At the RPBE level, the neutral Nb self-interstitial in alpha-Nb2C (space group Pnma, #62) (24 atoms per supercell) shows a density of electronic states g(E) within roughly 0.4 eV on either side of the Fermi level of 0.479 states/eV per atom.

At the r2SCAN+rVV10 level, TaNbSe2Te2 (space group P-6m2, #187) (remark: doubtful) shows a density of electronic states g(E) within roughly 0.4 eV on either side of the Fermi level of 0.724 states/eV per atom.

At the GGA-PBE level, Ag on a lattice site in Rh (space group Fm-3m, #225) (1/27 substitution) shows a density of electronic states g(E) within roughly 0.4 eV on either side of the Fermi level of 1.412 states/eV per atom.

According to GGA-PBE, TaSiC2 (space group P63mc) has a density of electronic states g(E) within roughly 0.4 eV on either side of the Fermi level of 0.335 states/eV per atom.

At the LDA level, CaF2-type CoSi2 (remark: doubtful) shows a density of electronic states g(E) within roughly 0.4 eV on either side of the Fermi level of 0.359 states/eV per atom.

According to GGA-PBE, a neutral vacancy on the B sublattice (site 1 of 3) in MoB2 (space group P6_3/mmc, #194) (48 atoms per supercell) has a density of electronic states g(E) within roughly 0.4 eV on either side of the Fermi level of 0.335 states/eV per atom.

At the revPBE level, a neutral vacancy on the Cu sublattice in TiCu (space group P4/nmm, #129) (biaxially strained by -1.5% in the (001) plane, cell of 32 atoms) shows a density of electronic states g(E) within roughly 0.4 eV on either side of the Fermi level of 0.584 states/eV per atom.

According to GGA-PBEsol, SrFeO2 (space group P4/mmm, #123) has a density of electronic states g(E) within roughly 0.4 eV on either side of the Fermi level of 0.464 states/eV per atom, a spin polarization around the Fermi energy of -61.54 % and a maximum spin magnetic moment on a single atom of 2.780 μ_B. Experimentally, SrFeO2 (P4/mmm) has an ordered moment of 3.6 μB (for Fe, 10 K, neutron powder diffraction).